When In3P2As (Imm2) is calculated with PBEsol, the G_VRH is 30.33 GPa, the isotropic Young's modulus in the Voigt–Reuss–Hill (VRH) scheme is 78.38 GPa, the ν_H is 0.292, the Vickers hardness (empirical model) is 4.579 GPa and the isotropic aggregate V_P is 4.515 km s⁻¹.
When WMoS2Se2 (Cm) (uniaxial [001] strain of +3.6%, laterally clamped) is calculated with PBE, the reciprocal of the direction-averaged inverse hole effective mass is 0.690 mₑ.
When ZrFeH2 (Cmcm) is calculated with PBE, the density is 6.808 g/cm^3, the average nearest-neighbour interatomic distance is 1.922 angstrom, the lattice parameter a is 7.371 angstrom, the b-axis lattice constant is 6.488 angstrom, the lattice parameter c is 6.083 angstrom and the avg. NN distance at the Zr site (7 neighbors) is 2.207 angstrom.
When TaWN2 (Pmm2) (+1.5% equibiaxial strain in (001)) is calculated with LAK, the density of states N(E) averaged over approximately E_F ± 0.4 eV is 0.389 states/eV per atom.
When 15R-SiC (-1.2% equibiaxial strain in (0001)) is calculated with PET-OMAD-S+D3(BJ) (machine-learned potential), the V/N is 10.0 Å³/atom. Measurements on unstrained SiC (P3m1) find a volume of 10.33 Å³/atom (diffraction).
We ran AM05 on Pt3N (P6_322) and found that its E_form is 0.69 eV per atom.
We ran HSE06 on a 2D sheet of MoTe2 (isotropic in-plane strain of +1.5%) and found that its computed electronic band gap is 1.44 eV.
We ran r2SCAN on Na2Ni3NbO8 (R-3m) and found that its largest atomic spin magnetic moment is 1.050 μB.
We ran PBE on Sn3GeO8 (C2/m) and found that its V/N is 11.9 Å³/atom.
When LiZrNbAg (Pmm2) (+2% biaxial strain in the (100) plane, other dimensions held) is calculated with r2SCAN, the density of states N(E) averaged over approximately E_F ± 0.2 eV is 0.907 states/eV per atom and the mean biaxial stress (tension positive) is 3.301 GPa.
We ran PET-OMat-S (machine-learned potential) on Pd3Au3Sn2 (Pmm2) and found that its V/N is 17.9 Å³/atom.
We ran PBE on a sheet of WTaTe4 (-0.75% biaxial strain in its plane) (remark: doubtful) and found that its strain energy per atom is 1.710 meV/atom.